compound  symmetry  case  functional  remark  result  measured
monoclinic CrMnB8 (100) surface  C2/m, monoclinic  d_slab = 5.4 Å  r²SCAN+rVV10  doubtful  WF 5.38 eV  -
Si3Ge5  P-43m  -  PET-MAD-S 1.6 (machine-learned potential)  -  B_0 75 GPa  -
NbW3S8  Cm  sheet, 1 layer  LDA  -  WF 6.07 eV  -
tetragonal Zr3CN2  I4/mmm, tetragonal  O_N center, 10% O-doped  PBEsol  -  D(E) averaged from about 0.4 eV below to about 0.4 eV above E_F 0.256 states/eV per atom  -
monoclinic Re3MoSb2S4  Pm, monoclinic  -  SCAN  doubtful: it includes the strain energy of another functional's geometry  formation energy per atom -0.24 eV/atom  -
orthorhombic MgGeN2 (010) surface  Pna21, orthorhombic  d_slab = 16.6 Å  PBEsol  -  ionization potential (IP) 5.54 eV  -
cubic LiPtGa2  Fm-3m, cubic  Zn_Ga center, 1 of 16 replaced  MACE-MPA-0 (machine-learned potential)  -  substitutional energy -0.08 eV  -
tetragonal SnSi4C5  I-4, tetragonal  v_Si⁰ center, supercell size: 30 atoms  LDA  -  net spin magnetic moment per cell 1.999 μ_B; maximum spin magnetic moment on a single atom 0.263 μ_B  -
orthorhombic CoNiPtSi6  Imm2, orthorhombic  -  PBEsol  -  theoretical density 6.478 g/cm3; average nearest-neighbor distance ⟨d_NN⟩ 2.326 angstrom; cell parameter a 3.844 angstrom; unit cell dimension b 5.570 angstrom; lattice parameter c 11.52 angstrom; Ni–neighbour distance averaged over the 8 closest atoms 2.344 angstrom  -
orthorhombic Si2ZrTiO8  Pmm2, orthorhombic  -  vdW-DF-cx  -  calculated E_gap 3.62 eV  -
tetragonal SrCaF4  P4/mmm, tetragonal  v_Sr⁰ center, 48-atom supercell, elemental reference states  r2SCAN  -  formation energy E_f 14.99 eV  -
In4Sb3As  P-43m  neutral As-on-Sb antisite, 32-atom cell, from the pure elements  PW91  doubtful: it includes the strain energy of another functional's geometry  formation energy E_f -0.18 eV  -
zinc-blende SiGe  F-43m  (110) surface, 15.7 Å film, hydrogen-capped  PBE  doubtful: it includes the strain energy of another functional's geometry  excess energy per unit surface area vs. the bulk and free H2 molecules 0.268 J m⁻²  -
rhombohedral Ga2LuAlO6  R3, rhombohedral  -  PBEsol  -  hole conductivity effective mass (directional harmonic mean) 1.803 m0; isotropic shear modulus μ (Hill approximation) 85.16 GPa; Young's modulus (Voigt–Reuss–Hill average) 223.3 GPa; max. Γ phonon freq. (computed cell) 665.9 cm⁻¹; Poisson's ratio (Voigt–Reuss–Hill average) 0.311; longitudinal sound speed in the polycrystalline material 6.623 km/s  -
NbCo2Ni  P4/mmm  Zr substituting for Nb, 25% Zr  r2SCAN  -  D(E) averaged from about 0.4 eV below to about 0.4 eV above E_F 0.406 states/eV per atom; net spin magnetic moment per cell 4.216 μ_B; maximum spin magnetic moment on a single atom 0.736 μ_B  -
vacancy-ordered double perovskite Rb2TiCl6  Fm-3m, cubic  -  PET-MAD-S 1.6 (machine-learned potential)  -  cell volume per atom 27.9 A^3/atom  volume = 27.13 Å³/atom (diffraction)
Y2SSe2  P-6m2  Bi substituting for S, under -1% of biaxial strain in the (0001) plane (on the ordered crystal's own axes), 1 in 7  PBEsol  doubtful  net spin magnetic moment per cell 0.332 μ_B; maximum spin magnetic moment on a single atom 0.100 μ_B  -
rhombohedral GaAl3O6  R3, rhombohedral  v_O⁰ center (site 1 of 2), supercell size: 40 atoms  HSE06@PBE  -  calculated largest eigenvalue gap in the neighborhood of the Fermi level 4.660 eV; calculated E_LUMO − E_HOMO 4.660 eV  GaAl3O6 (alloy, R-3c): band gap = 7.88 eV (film, XPS energy-loss onset)
trigonal Hf4Al2CN (11-20) surface  P-3m1, trigonal  d_slab = 8.0 Å  PBEsol  -  WF 3.31 eV  -
trigonal YScGaN3  P3m1, trigonal  v_Ga⁰ center, -3% biaxial (0001) strain, 24-atom supercell, elemental reference states  PET-OMat-S (machine-learned potential)  -  formation energy E_f 5.60 eV  -
MgBe3O4  Cm  -  PBE  -  cell parameter a 10.43 angstrom; unit cell dimension b 2.855 angstrom; lattice parameter c 5.007 angstrom  -
MgSbS3  -  sheet  PBE0@PBE  -  ionization potential (IP) 7.30 eV  -
monoclinic Sb2STe2  C2/m, monoclinic  -  PET-MAD-S 1.6+D3(BJ) (machine-learned potential)  -  formation energy per atom -0.17 eV/atom  -
rock-salt HgS  Fm-3m, cubic  -  PBEsol  -  cell parameter a 5.464 angstrom; theoretical density 9.473 g/cm3; average nearest-neighbor distance ⟨d_NN⟩ 2.732 angstrom; Hg–neighbour distance averaged over the 6 closest atoms 2.732 angstrom  HgS (alpha, P3121): density = 8.1 g/cm³ (298 K)
orthorhombic CdZnF4 (100) surface  Cmmm, orthorhombic  d_slab = 13.9 Å  RPBE  doubtful: it includes the strain energy of another functional's geometry  surface energy per unit area 0.29 J m⁻²  -
BiSb5Te9  Cm  sheet, 1 layer  PBE+D3(BJ)  -  CBM depth below vacuum 4.20 eV  -
GeTe  -  slab model of the (11-20) surface, ~8 Å thick, outermost Ge replaced by Cd  LDA  -  CBM depth below vacuum 4.55 eV  -
LaZnSbO  P4/nmm  neutral Sb vacancy, 32-atom cell, from the pure elements  r2SCAN  doubtful  formation energy E_f 1.93 eV  -
trigonal InGaAs2 (11-20) surface  P3m1, trigonal  d_slab = 10.5 Å  HSE03  -  ionization potential (IP) 5.29 eV  -
monoclinic Fe2CoNi (010) surface  Cm, monoclinic  d_slab = 3.8 Å  PBE  -  average nearest-neighbor distance ⟨d_NN⟩ 2.353 angstrom; film thickness (nucleus to nucleus) 2.344 angstrom; minimum interatomic distance 2.240 angstrom  -
GeSiC  Imm2  (010) surface, 6.8 Å film  rVV10  -  D(E) averaged from about 0.2 eV below to about 0.2 eV above E_F 0.160 states/eV per atom  -
tetragonal Nb4N5  I4/m, tetragonal  -  PBE  -  cell volume per atom 11.3 A^3/atom  volume = 11.28 Å³/atom (diffraction)